Simulation summary

Task: estimate the r2SCAN result for Bi2Se3 (Pccn).
Answer: volume 32.9 Å³ per atom
In the lab, Bi2Se3 (R-3m) shows a volume of 28.38 Å³/atom (diffraction).

Task: estimate the LDA result for hexagonal K$_3$Bi (P6$_3$/mmc) (at 1 GPa).
Answer: volume 38.7 Å³ per atom
Experimentally, K3Bi (P63/mmc) at ambient pressure has a volume of 45.17 Å³/atom (diffraction).

Q: What does PET-OMat-S (machine-learned potential) give for Nb$_3$V$_3$Fe$_2$ (Fmmm) (Fmmm ordering, 50% unlike pairs)?
A: The volume is 14.5 Å³ per atom.

Q: What does PET-OMAD-S (machine-learned potential) give for Sc$_4$Pd$_4$Cu$_4$Ga$_2$AlIn (I-42m)?
A: The volume is 15.4 Å³ per atom.

Q: What does PBEsol give for Hg$_2$Ga$_3$AlIn$_2$ (Immm)?
A: The volume is 21.1 Å³ per atom.

Task: estimate the SevenNet-0 (machine-learned potential) result for SrLuAgSSe2 (Cmcm).
Answer: volume 24.3 Å³ per atom

Task: estimate the optPBE-vdW result for BaPt2Si (Pmmn).
Answer: volume 23.5 Å³ per atom

Task: estimate the PET-OMAD-S (machine-learned potential) result for LiTaS$_3$ (Pnma) (ε$_{biax}$ = +2% in the (010) plane).
Answer: volume 18.3 Å³ per atom

Task: estimate the PBEsol result for BaYbFe4O7 (I-4).
Answer: volume 13.3 Å³ per atom

Task: estimate the r2SCAN result for Pb$_2$Hf$_2$ZrO$_8$ (C2/m) (at 20 GPa).
Answer: volume 13.6 Å³ per atom

Task: estimate the PET-OMAD-S (machine-learned potential) result for TiNb$_{15}$ (Pm-3m) (ε$_{biax}$ = +2.4% in the (110) plane).
Answer: volume 17.7 Å³ per atom

Q: What does PBEsol give for TiNiCo2 (P4/mmm) (at 2.5 GPa)?
A: The volume is 11.0 Å³ per atom.